Calculated properties

Formula & Space group & Case & Functional & Remark & Result & observed \\
\hline
monoclinic SnGe₃Si₂N₈ & #6 & neutral Ge vacancy (V_Ge) (site 2 of 3), simulation box of 28 atoms & HSE06 & doubtful: the moment doesn't fit the electron count, so bands are partly filled on this k-mesh & calculated widest gap near the Fermi level 0.957 eV; calculated gap between filled and empty levels 0.000 eV; net spin moment of the cell 3 μB; largest spin moment on one atom 0.669 μB & - \\
Na3As-type lithium phosphide & - & Ge replacing P (Ge_P), doped with 25% germanium and biaxially strained by +2% in the (0001) plane & PBEsol & - & calculated gap between filled and empty levels 0.000 eV & - \\
Ru5Ir & R32 & - & rSCAN & - & density of states within about 0.4 eV of the Fermi level 0.812 states/eV per atom & - \\
monoclinic BiSb₃Se₃Te₃ & #6 & - & revPBE+D3(BJ) & doubtful: the gap is so narrow that the bands may be inverted & mean electron effective mass 0.12 m_e & - \\
trigonal titanium niobium aluminum carbide Ti₃Nb₃Al₂C₄ & #164 & - & PBEsol & - & density of states within about 0.4 eV of the Fermi level 0.322 states/eV per atom & - \\
hexagonal sodium tin nitride NaSnN (11-20) surface & #186 & 5.0 Å thick film & PBEsol & - & mean distance to the nearest neighbour 2.149 Å; distance between the film's outermost nuclei 3.780 Å; shortest distance between two atoms 2.003 Å & - \\
cubic ordered Sc₀.₂₅Al₀.₇₅N & #221 & Si replacing N (Si_N) (next to 6 Al), substitution level 1/16 & PBE & - & mean distance from the doped site to its 6 nearest neighbours 2.508 Å; change in volume per atom 10.00 % & - \\
cubic intermetallic CuNi₃ (111) surface & #221 & 6.0 Å thick film & r²SCAN & doubtful & density of states within about 0.2 eV of the Fermi level 0.804 states/eV per atom & - \\
LiOH & - & neutral Li vacancy in a sheet, 24-atom cell & revPBE & - & net spin moment of the cell 1 μB; largest spin moment on one atom 0.083 μB & - \\
InGaBi2 & - & (001) film, about 15 Å thick, with P for the outermost Bi & PBEsol & - & work function 5.24 eV & - \\
rhombohedral indium gallium aluminum arsenide InGa₂Al₂As₅ & #160 & Ge replacing As (Ge_As) (next to 4 Al), substitution level 1/20 & PBEsol & - & lattice constant a 4.059 Å; lattice constant c 50.08 Å; mean distance from the doped site to its 4 nearest neighbours 2.447 Å; change in volume per atom 0.106 % & - \\
tetragonal ZrSiO₄ (zirconium silicate) & #141 & (110)-oriented surface, 7.1 Å thick film & RPBE & - & calculated smallest direct gap 4.165 eV & - \\
Fe (iron) & - & (111) thin film, approximately 8 Å thick, with Mn on the outermost Fe sites & PBEsol & doubtful & mean distance to the nearest neighbour 2.320 Å; height between the outermost atoms 5.800 Å; distance from a replaced site to the nearest atom of the rest of the film 2.320 Å & - \\
tetragonal lanthanum palladium germanide LaPd₂Ge₂ (100) surface & #139 & 4.3 Å thick film & PBEsol & - & work function 4.08 eV & - \\
WMoB2 & I-4m2 & - & MACE-MPA-0 (machine-learned potential) & - & elastic constant C44 246.8 GPa & - \\
monoclinic platinum palladium sulfide PtPdS₄ & #10 & two-dimensional crystal, 2-layer slab & LDA & - & ionization energy 5.64 eV & - \\
hexagonal intermetallic MgPb₃ (11-20) surface & #187 & 5.3 Å thick film & PBE & doubtful & density of states within about 0.2 eV of the Fermi level 0.492 states/eV per atom & - \\
ZrTe₅ (zirconium pentatelluride) & - & neutral Te vacancy (V_Te) (next to 1 Te and 2 Zr) in a sheet, supercell size: 36 atoms, chemical potential limit: Zr-rich & PBEsol & doubtful: it includes the strain energy of another functional's geometry & formation energy 0.40 eV & - \\
tetragonal W₄BO & #119 & - & RPBE & - & density of states within about 0.2 eV of the Fermi level 0.454 states/eV per atom & - \\
rhombohedral lead silicide PbSi₇ (11-20) surface & #160 & 9.9 Å thick film & PET-OMAD-S (machine-learned potential) & - & surface energy 1.09 J/m2 & - \\
orthorhombic ordered Zr₀.₅Ti₀.₅Si (100) surface & #31 & 3.7 Å thick film & PBEsol & - & work function 4.09 eV & - \\
AlB2-type hafnium diboride & - & - & r²SCAN+rVV10 & - & density of states within about 0.2 eV of the Fermi level 0.096 states/eV per atom & - \\
tetragonal CuO (cupric oxide) & #131 & - & PBEsol & - & volume 10.7 Å³/atom & CuO (C2/c): volume = 10.13 Å³/atom (diffraction) \\
tetragonal potassium platinum hydride K₂PtH₄ (100) surface & #139 & 5.7 Å thick film & LDA & - & ionization energy 4.82 eV & - \\